First-principles data

Task: estimate the DFT (r2SCAN) result for Cd5STe4 (space group Imm2).
Answer: volume 33.0 Å³ per atom

Task: estimate the rVV10 result for HgSe2Sn (space group P4/mmm).
Answer: volume 26.8 Å³ per atom

In experiments on BCa2ClN2 (Pnma), the volume is 16.94 Å³/atom (diffraction).
Task: estimate the DFT (LDA) result for BCa2ClN2 (space group R-3m).
Answer: volume 16.5 Å³ per atom

Task: estimate the BEEF-vdW result for CuTa5 (space group P4/mmm).
Answer: volume 17.4 Å³ per atom

Q: What does SevenNet-0 (machine-learned potential) give for GaGeInTe3 (space group P3m1)?
A: The volume is 29.4 Å³ per atom.

Q: What does DFT (LDA) give for MgMoSe4 (space group C2/c) ((010) in-plane biaxial strain of +1.5%)?
A: The volume is 23.4 Å³ per atom.

Q: What does PET-MAD-S 1.6+D3(BJ) (machine-learned potential) give for AlGaO3 (space group R3m)?
A: The volume is 10.2 Å³ per atom.

Task: estimate the vdW-DF result for Cd4MgSe2Te3 (space group R3m).
Answer: volume 34.4 Å³ per atom

Q: What does DFT (r2SCAN) give for Au3CdZr2 (space group P4/mmm)?
A: The volume is 19.4 Å³ per atom.

Q: What does GFN1-xTB (tight binding) give for AlB6N4P3 (space group R3m)?
A: The volume is 9.3 Å³ per atom.

As measured, Nb (Im-3m) has a volume of 18.07 Å³/atom (diffraction).
Task: estimate the vdW-DF-cx result for omega-phase Nb.
Answer: volume 18.0 Å³ per atom

Experiment gives CuInS2 (I-42d) a volume of 21.04 Å³/atom (diffraction).
Q: What does DFT (LDA) give for chalcopyrite CuInS2?
A: The volume is 20.1 Å³ per atom.

Q: What does DFT (LDA) give for AgHfRuY (space group P4mm)?
A: The volume is 18.9 Å³ per atom.

Q: What does BLYP give for Al2AsIn2N3 (space group Pm) ((001) in-plane biaxial strain of -2%)?
A: The volume is 16.4 Å³ per atom.

Q: What does DFT (PBEsol) give for CsRbThBaS4 (space group P2/m)?
A: The volume is 31.9 Å³ per atom.

Task: estimate the rMS-RPBEl result for CaY2Te3 (space group P-3m1).
Answer: volume 30.7 Å³ per atom